{"compound": "KAl(CN2)2", "space_group": "No. 62", "method": "r²SCAN+rVV10", "calculated band gap [eV]": 4.18}
{"compound": "Li2Sn2Te3", "space_group": "No. 166", "method": "r²SCAN+rVV10", "calculated band gap [eV]": 0.83}
{"compound": "MgGa2Ge2As2", "space_group": "R-3m", "method": "HSE", "calculated band gap [eV]": 0.00}
{"compound": "SiO2", "space_group": "P42/nmc", "method": "HSE", "calculated band gap [eV]": 6.78, "expt.": "SiO2 (quartz, P3121): band gap = 9.0 eV (approximate)"}
{"compound": "MgBe2S3", "space_group": "No. 9", "method": "GW (G0W0 from r²SCAN)", "calculated band gap [eV]": 5.88}
{"compound": "Ba2HfTe2Se2", "space_group": "Pbam", "method": "HSE", "calculated band gap [eV]": 1.44}
{"compound": "CdTe2", "space_group": "No. 205", "method": "r²SCAN+rVV10", "calculated band gap [eV]": 0.72, "expt.": "CdTe2 (Pa-3): band gap = 1.08 eV (film, indirect gap)"}
{"compound": "Ba4Ca2Si3O9(CN2)3", "space_group": "No. 15", "method": "PBE0", "calculated band gap [eV]": 5.46}
{"compound": "Cs2Rb2Ag2In5GaTe12", "space_group": "No. 15", "method": "HSE", "calculated band gap [eV]": 1.91}
{"compound": "CaNb2O4", "space_group": "No. 57", "method": "HSE", "calculated band gap [eV]": 2.08}
{"compound": "HgPtSe", "space_group": "No. 216", "method": "r²SCAN+rVV10", "calculated band gap [eV]": 0.00}
{"compound": "Pd3SnO8", "space_group": "P2", "method": "HSE", "calculated band gap [eV]": 1.53}
{"compound": "MnGeO4", "space_group": "No. 13", "method": "HSE", "calculated band gap [eV]": 2.94}
{"compound": "As2Te3", "space_group": "P-3m1", "method": "HSE", "calculated band gap [eV]": 0.51, "expt.": "As2Te3 (amorphous): optical gap = 0.83 eV (300 K, liquid quenched)"}
{"compound": "Mg7Ge2Bi2", "space_group": "No. 166", "method": "HSE", "calculated band gap [eV]": 0.62}
{"compound": "Rb6PtGe2O2S6", "space_group": "No. 2", "method": "r²SCAN", "calculated band gap [eV]": 2.51}